First-principles data

1. Al1 H3 (R-3c, No. 167), at 4.5 GPa: HSE06@PBE calculated band gap E<sub>g</sub> 3.86 eV; vs experiment: Al1 H3 (R-3c) at ambient pressure: optical gap = 3.72 eV (powder, UV-vis diffuse reflectance absorption edge)
2. 2H-SnS2 (P-3m1), +1% biaxial strain in the (0001) plane: PBE+D3(BJ) Voigt–Reuss–Hill shear modulus 22.73 GPa, Young's modulus E in the Hill approximation 55.82 GPa, C<sub>11</sub> 118.2 GPa, C<sub>12</sub> 30.23 GPa, C<sub>13</sub> 14.08 GPa
3. B1 Ni2 (I4/mcm, No. 140): LDA (VWN) electronic DOS in a window of about ±0.2 eV centered on the Fermi energy 0.599 states/eV per atom
4. Ag2 Lu1 (I4/mmm, No. 139): PET-OMAD-S (machine-learned potential) K<sub>0</sub> 89 GPa
5. rutile GeO<sub>2</sub> (P4<sub>2</sub>/mnm, No. 136): HSE06@PBE calculated band gap E<sub>g</sub> 3.41 eV; vs experiment: band gap = 4.68 eV (rutile)
6. rocksalt YS (Fm-3m, No. 225): PBEsol a-axis length 5.458 Å, ρ 4.942 g/cm3, average nearest-neighbor distance ⟨d<sub>NN</sub>⟩ 2.729 Å; vs experiment: a = 5.496 Å (cubic), density = 4.92 g/cm³ (cubic)
7. Al3 Rh1 (Pm-3m, No. 221): PBEsol a-axis length 3.843 Å, ρ 5.377 g/cm3, average nearest-neighbor distance ⟨d<sub>NN</sub>⟩ 2.718 Å
8. zinc-blende GaP (F-43m): PBE average volume per atom 20.8 Å³ per atom; vs experiment: volume = 20.24 Å³/atom (diffraction)
9. 2H-AlN: PBEsol C<sub>33</sub> 357.4 GPa, C<sub>44</sub> 110.8 GPa, Poisson's ratio (Voigt–Reuss–Hill average) 0.253, longitudinal sound speed in the polycrystalline material 10.54 km s⁻¹, speed of sound (shear waves, polycrystal) 6.060 km s⁻¹, Θ<sub>D</sub> (elastic) 915.7 K; vs experiment: C33 = 395 GPa (wurtzite), C44 = 118 GPa (hexagonal, single crystal, 298 K), Poisson's ratio = 0.25 (ceramic, hot-pressed), longitudinal speed of sound = 10127 m/s (wurtzite), transverse speed of sound = 6.27 km/s (ceramic, density 3.23 g/cm3), Debye temperature = 962 K (wurtzite, for T < 300 K)
10. Al1 B1 N1 P1 (P3m1, No. 156): GW (G0W0 from PBE) calculated band gap E<sub>g</sub> 2.11 eV
11. ScRh3B (Pm-3m): PBEsol electron-phonon coupling constant λ 0.287, electron MFP at 300 K 5.585 nm
12. Al1 As2 B1 (R3m, No. 160): PBE+D3 average volume per atom 18.5 Å³ per atom
13. B1 In1 N2 (P-4m2, No. 115), -0.5% biaxial strain in the (001) plane: PBEsol strain perpendicular to the (001) plane 0.358 %
14. HfTiC2 (P4/mmm): PBEsol ρ 9.315 g/cm3, average nearest-neighbor distance ⟨d<sub>NN</sub>⟩ 2.229 Å, mean nearest-neighbour (NN) distance of titanium for a coordination number of 6 2.235 Å, mean nearest-neighbour (NN) distance of hafnium for a coordination number of 6 2.235 Å
15. delafossite LaCuO2 (R-3m): PBE+U calculated lowest direct bandgap 3.137 eV
16. HP3-SiS<sub>2</sub>, -3% biaxial strain in the (001) plane: PBEsol C<sub>33</sub> 57.21 GPa, C<sub>44</sub> 37.27 GPa, strain energy 2.614 meV atom⁻¹, average in-plane normal stress (+ tensile, − compressive) -0.628 GPa, Poisson's ratio (Voigt–Reuss–Hill average) 0.218, longitudinal sound speed in the polycrystalline material 4.850 km s⁻¹